We ran r2SCAN on orthorhombic Na₂PdSe₂ (space group Cmcm) and found that its mean atomic volume is 23.1 Å3/atom.

We ran r2SCAN on trigonal NaCoZnH₆ (space group P3m1) and found that its mean atomic volume is 11.7 Å3/atom.

We ran r2SCAN+rVV10 on orthorhombic Ag₂CdTeI₂ (space group Pmn2₁) and found that its mean atomic volume is 34.6 Å3/atom.

When triclinic ICl₃ (space group P1̄) is calculated with r2SCAN+rVV10, the mean atomic volume is 29.6 Å3/atom. Measurements on ICl3 (P-1) find a volume of 29.24 Å³/atom (123 K, diffraction).

When orthorhombic Rb₂ZnSn (space group Cmcm) is calculated with HSE06, the mean atomic volume is 40.4 Å3/atom.

When Rh5Zn2Ga37 (space group P422) is calculated with r2SCAN, the mean atomic volume is 17.4 Å3/atom.

We ran r2SCAN on MoPoTe (space group Pnma) and found that its mean atomic volume is 28.2 Å3/atom.

We ran PBEsol on orthorhombic Hf₄Al₃Pb (space group Pmm2) and found that its mean atomic volume is 19.6 Å3/atom.

We ran r2SCAN on cubic AcRu₄P₁₂ (space group Im3̄) and found that its mean atomic volume is 15.7 Å3/atom.

We ran r2SCAN on rhombohedral Y₂ON (space group R3̄m) and found that its mean atomic volume is 14.2 Å3/atom.

When tetragonal HfNbMo₄ (space group P4mm) is calculated with r2SCAN, the mean atomic volume is 16.8 Å3/atom.

When orthorhombic Ta₂Pt₂GaAl (space group Pmmn) is calculated with HSE06, the mean atomic volume is 15.7 Å3/atom.

We ran r2SCAN on orthorhombic LiMg₂In₂ (space group Cmcm) and found that its mean atomic volume is 21.5 Å3/atom.

When cubic MgAuGe (space group F4̄3m) is calculated with PBE, the mean atomic volume is 20.6 Å3/atom.

When cubic ZrRuBi (space group F4̄3m) is calculated with r2SCAN, the mean atomic volume is 22.1 Å3/atom.

When monoclinic ScOF is calculated with vdW-DF3-opt2, the mean atomic volume is 11.4 Å3/atom. When it is measured, the volume is 11.46 Å³/atom (diffraction).

We ran r2SCAN on tetragonal LiCrSe₂ (space group I4₁/amd) and found that its mean atomic volume is 18.6 Å3/atom.

When tetragonal RbPN₂ (space group I4̄2d) is calculated with r2SCAN, the mean atomic volume is 13.1 Å3/atom.

When tetragonal Hf₂TcIn (space group P4/mmm) is calculated with r2SCAN, the mean atomic volume is 19.4 Å3/atom.

When orthorhombic Cs₂PdSe₂ (space group Ibam) is calculated with r2SCAN+rVV10, the mean atomic volume is 34.8 Å3/atom.

We ran r2SCAN+D4 on ThH2I2 (space group P-3m1) and found that its mean atomic volume is 22.9 Å3/atom.

When CaCu2Al2 (space group I4/mmm) is calculated with r2SCAN, the mean atomic volume is 17.7 Å3/atom.

When orthorhombic CsTh₂Te₆ (space group Amm2) is calculated with r2SCAN+rVV10, the mean atomic volume is 38.1 Å3/atom.

We ran r2SCAN on trigonal BaCaSiO₄ (space group P3m1) and found that its mean atomic volume is 14.6 Å3/atom. As measured, BaCaSiO4 (P63mc) has a volume of 13.17 Å³/atom (diffraction).